rhombohedral AuK$_3$S$_2$ (R$\bar{3}$c); PET-OMAD-S (machine-learned potential); c$_{44}$ 10.12 GPa; highest Γ-point phonon frequency of the simulation cell 344.7 cm-1; ν$_{VRH}$ 0.303; longitudinal sound speed in the polycrystalline material 3.153 km/s; speed of sound (shear waves, polycrystal) 1.675 km/s; Debye temperature from elastic constants 177.7 K
tetragonal Lu$_2$NBi (P4/nmm), in the La$_2$NBi lattice; HSE06; density of states within about 0.2 eV of the Fermi energy 0.033 states/eV per atom
Li2BaMg2Ga2 (R-3m); SOGGA; ΔE$_f$ -0.2 eV atom⁻¹
orthorhombic ZnHg$_4$Se$_4$Te (Imm2); r²SCAN+rVV10; mean atomic volume 29 Å³/atom
Ag2Sb (Fm-3m); r²SCAN+D3(BJ)-ATM; mean atomic volume 23 Å³/atom
alpha-elemental nitrogen (Pa$\bar{3}$); PBEsol+D3; calculated minimum direct band gap 7.186 eV [measured: N2 (Pa-3): optical gap = 8.5 eV (film, 6 K, VUV absorption)]
BaSn2Te3 (P-3m1); PET-OMat-S (machine-learned potential); mean atomic volume 37 Å³/atom
orthorhombic RuLaC$_2$ (Amm2); PBEsol (remark: without LO-TO splitting); highest optical phonon frequency at Γ 1261 cm-1
CaZn2SiGe (Cmcm); r²SCAN-L (remark: doubtful: it includes the strain energy of another functional's geometry); mixing enthalpy with respect to I4/mmm CaZn$_2$Si$_2$ and I4/mmm CaZn$_2$Ge$_2$ 2.056 meV/atom
NiAs-type AlP (P63/mmc), at 8 GPa; HSE06; frequency of the lowest Γ-point optical mode (negative values denote imaginary frequencies) 221.1 cm-1
ZrTe2S6 (C2/m), -3% biaxial strain in the (001) plane; r²SCAN+D3(BJ); strain energy 11.12 meV/atom; average in-plane stress (σ$_{xx}$ + σ$_{yy}$)/2 (tensile > 0) -2.604 GPa
tetragonal SnTlMn (I4mm); PBEsol; density of states within about 0.2 eV of the Fermi energy 0.710 states/eV per atom; average band velocity magnitude at E$_F$ 4.988 10⁵ m/s; spin polarization around the Fermi energy -34.77 %; c$_{11}$ 78.45 GPa; c$_{12}$ 41.63 GPa; c$_{13}$ 44.05 GPa